DFT results

Compound	Symmetry	Case	Theory	Remark	Result	expt.
LuBiO₂	R3̄m, #166	-	vdW-DF-C09	-	E_f -2.59 eV/atom	-
MgScS₂	R3̄m, #166	-	PBEsol	-	volume 17.2 A^3/atom	-
NbRu₂In	Fm3̄m, #225	-	HSE12	doubtful	calculated smallest valence-to-conduction band gap at the same k-point 0.934 eV	-
C₄Br₄S₃	P1̄, #2	-	LDA	-	calculated Eg 1.26 eV	-
PbHfO₃ (lead hafnium oxide)	Ima2, #46	-	mTASK	-	calculated Eg 3.49 eV	PbHfO3 (perovskite, Pbam): band gap 3.4 eV (optical measurement)
CsH3Zn2S2O10	C2/m	-	HLE17	-	electron effective mass m* 0.61 m_0	-
Co₃Ni₄	R3, #146	-	PBEsol	-	lattice parameter a 6.475 Å; c 5.988 Å; density 9.430 g/cm^3; mean distance to the closest neighbouring atom 2.435 Å; smallest first-neighbour distance of nickel 2.436 Å; maximum distance from Ni to its first-shell neighbors 2.463 Å	-
TiSn₃SSe₇	Pm, #6	-	r²SCAN+D3(BJ)	-	mean density of states in a window of roughly ±0.4 eV centred on EF 0.243 states/eV per atom	-
MgCd₄S₂Se₃	R3m, #160	-	PBEsol	-	electron effective mass m* 0.10 m_0	-
Ag₂LaRh	Cmcm, #63	-	PBEsol+DMFT	-	maximum long-time d-shell magnetic moment in the paramagnetic phase 0.055 Bohr magnetons; largest instantaneous d-electron local moment 1.133 Bohr magnetons; quasiparticle mass renormalization 1.060	-
MoP2	Cmc21	+1.6% biaxial strain in the (001) plane	SG4	-	calculated Eg 0.00 eV	unstrained MoP2 (orthorhombic Cmc21): band gap 0 eV (metallic, no gap)
Ti₄S₅Se₂Te	P3m1, #156	on the lattice of Mo4S5Se2Te	LDA	-	net spin moment 0.02 μ_B/atom	-
SnWS₂Se₂	C2/m, #12	-	r²SCAN+rVV10	-	E_f -0.43 eV/atom	-
PbLa₂Se₃	P3̄m1, #164	-	PBEsol	-	mean density of states in a window of roughly ±0.2 eV centred on EF 0.439 states/eV per atom	-
ZrTa₂Fe₃	P4/mmm, #123	+1.2% biaxial strain in the (001) plane	PBEsol	-	net spin moment 0.33 μ_B/atom	-
α-zinc pyrovanadate	C2/c, #15	-	HSE12s	-	calculated Eg 4.27 eV	-